## La3GeN [P4/mmm]
r2SCAN results
site magnetic moment (max.): 0.27 Bohr magnetons
volume magnetization μ0M: 0.16 T
Fermi-level spin polarization magnitude: 36 %
energy of the lowest non-ferromagnetic order relative to the ferromagnetic state: 30.3 meV per magnetic atom

## K3CoFeO5 [P1]
r2SCAN+U results
site magnetic moment (max.): 3.48 Bohr magnetons
volume magnetization μ0M: 0.00 T
energy of the lowest non-ferromagnetic order relative to the ferromagnetic state: -406.2 meV per magnetic atom

## wurtzite MnO
r2SCANh results
site magnetic moment (max.): 3.98 Bohr magnetons
volume magnetization μ0M: 0.00 T
experiment: MnO (Fm-3m): ordered moment 5 μB (for Mn, neutron diffraction)

## cobalt vanadium oxide (CoVO3) [Pnma]
r2SCAN results
site magnetic moment (max.): 2.39 Bohr magnetons
volume magnetization μ0M: 0.00 T
energy of the lowest non-ferromagnetic order relative to the ferromagnetic state: -42 meV per magnetic atom

## Na2TlCrO4 [I-42m]
r2SCAN+U results
site magnetic moment (max.): 0.81 Bohr magnetons
volume magnetization μ0M: 0.00 T
energy of the lowest non-ferromagnetic order relative to the ferromagnetic state: -2 meV per magnetic atom

## manganese zinc arsenide (MnZn2As2) [Pmmn]
r2SCAN+rVV10 results
site magnetic moment (max.): 3.91 Bohr magnetons
volume magnetization μ0M: 0.00 T
energy of the lowest non-ferromagnetic order relative to the ferromagnetic state: -440 meV per magnetic atom

## cesium sodium gadolinium fluoride (Cs2NaGdF6) [Fm-3m]
PBE results
site magnetic moment (max.): 6.78 Bohr magnetons
volume magnetization μ0M: 0.41 T
energy of the lowest non-ferromagnetic order relative to the ferromagnetic state: 0.0 meV per magnetic atom

## rubidium molybdenum bromide (Rb3Mo2Br9) [P63/mmc]
r2SCAN+rVV10 results
site magnetic moment (max.): 1.86 Bohr magnetons
volume magnetization μ0M: 0.00 T

## nickel niobium sulfide (NiNb3S6) [P6322]
r2SCAN results
site magnetic moment (max.): 1.22 Bohr magnetons
volume magnetization μ0M: 0.00 T
Fermi-level spin polarization magnitude: 0.0 %
energy of the lowest non-ferromagnetic order relative to the ferromagnetic state: -10 meV per magnetic atom

## strontium technetium oxide (SrTcO3) [Pnma]
r2SCAN results
site magnetic moment (max.): 1.50 Bohr magnetons
volume magnetization μ0M: 0.00 T
energy of the lowest non-ferromagnetic order relative to the ferromagnetic state: -348.6 meV per magnetic atom
experiment: ordered moment 2.13 μB (for Tc, at a low temperature)

## V2O2(OH)3 [Cm]
r2SCAN results
site magnetic moment (max.): 1.10 Bohr magnetons
volume magnetization μ0M: 0.00 T
energy of the lowest non-ferromagnetic order relative to the ferromagnetic state: -7 meV per magnetic atom

## Ni-Ga compound Ni9Ga [P4/m]
PBE results
site magnetic moment (max.): 0.56 Bohr magnetons
volume magnetization μ0M: 0.43 T
Fermi-level spin polarization magnitude: 72 %
energy of the lowest non-ferromagnetic order relative to the ferromagnetic state: 21 meV per magnetic atom

## cesium magnesium iron fluoride (CsMgFeF6) [Imma]
r2SCAN+U results
site magnetic moment (max.): 4.08 Bohr magnetons
volume magnetization μ0M: 0.00 T
energy of the lowest non-ferromagnetic order relative to the ferromagnetic state: -32 meV per magnetic atom

## copper cobalt oxide (Cu3Co2O8) [R3m]
r2SCAN results
site magnetic moment (max.): 2.71 Bohr magnetons
volume magnetization μ0M: 0.09 T
Fermi-level spin polarization magnitude: 85 %
energy of the lowest non-ferromagnetic order relative to the ferromagnetic state: -128 meV per magnetic atom

## Mn3Cr2Si3O12 garnet
r2SCAN+U results
remark: the magnetic order is undecided
site magnetic moment (max.): 4.39 Bohr magnetons
volume magnetization μ0M: 1.20 T

## Ce-Tl-Pb compound CeTlPb [P63/mmc]
PBE results
site magnetic moment (max.): 1.17 Bohr magnetons
volume magnetization μ0M: 0.00 T
Fermi-level spin polarization magnitude: 0.0 %
energy of the lowest non-ferromagnetic order relative to the ferromagnetic state: -3 meV per magnetic atom